Zr3MoN4 (space group Cmmm), at 3 GPa by r2SCAN → density of states within about 0.2 eV of the Fermi level 0.264 states/eV per atom
15R-silicon carbide by mBJ → hole mass (harmonic mean over directions) 0.616 m_e [expt.: SiC (6H, P63mc): hole mass 1 m_e (single overall value)]
SnAl2HfO6 (space group P4/mmm), at 6 GPa by PBE → volume 10.0 Å³/atom
TaAl2 (space group Cmmm) by SevenNet-l3i5 (machine-learned potential) → formation energy -0.32 eV/atom
WMoS2Se2 (space group P3m1), -2.4% biaxial strain in the (0001) plane by GLLB-SC → hole mass (harmonic mean over directions) 0.818 m_e
hafnium germanate (space group P-4m2), on the lattice of HfSnO4 by PBE → lowest optical phonon at the zone centre (negative if imaginary) -75.51 cm⁻¹
Cs6OBr4 (space group R-3c), -1.5% biaxial strain in the (10-10) plane by PET-OMAD-S (machine-learned potential) → energy relative to the unstrained cell 1.420 meV/atom, mean in-plane stress, positive in tension -0.366 GPa
antimony selenide, 2D form, +4% biaxial strain in its plane by PBEsol → ionization potential 5.28 eV
LaAu2Si2 (space group I4/mmm) by r2SCAN → volume 19.6 Å³/atom [expt.: volume 19.15 Å³/atom (diffraction)]
TaRuCoAl (space group P4mm), +1.5% biaxial strain in the (001) plane by WC → density of states within about 0.2 eV of the Fermi level 0.520 states/eV per atom, mean Fermi velocity 3.286 10⁵ m/s
SnSiO4 (space group Cc), +1.2% uniaxial strain along [010] by r2SCAN (remark: doubtful) → hole mass (harmonic mean over directions) 3.736 m_e
Ca4ZnO5 (space group I4/mmm), -0.8% uniaxial strain along [001] by PBE → lattice constant a 3.391 Å, lattice constant c 23.30 Å, density 3.789 g/cm³, mean distance to the nearest neighbour 2.267 Å, shortest distance from Zn to its first shell of neighbours 2.166 Å, longest distance from Zn to its first shell of neighbours 2.398 Å
ScTaCd2As2 (space group F222) by PBEsol → volume 18.4 Å³/atom
NiO2 (space group P63/mmc) by LDA → formation energy -0.97 eV/atom
Mg3CuO4 (space group C2/m) by PBE → magnetic moment 0.12 μB/atom
alpha-scandium by PBE (remark: without LO-TO splitting) → highest zone-center phonon 229 cm-1 [expt.: highest zone-centre phonon 230.5 cm⁻¹ (inelastic neutron scattering)]